Computed values

wurtzite-stannite Cu2HgGeS4 (Pmn21) by r2SCAN => V/N 19.9 A^3/atom [observed: Cu2HgGeS4 (I-42m): volume 19.84 Å³/atom (diffraction)]
NiTi2O5 (nickel titanium oxide) (Cmcm, no. 63) by r²SCAN+U => V/N 11.3 A^3/atom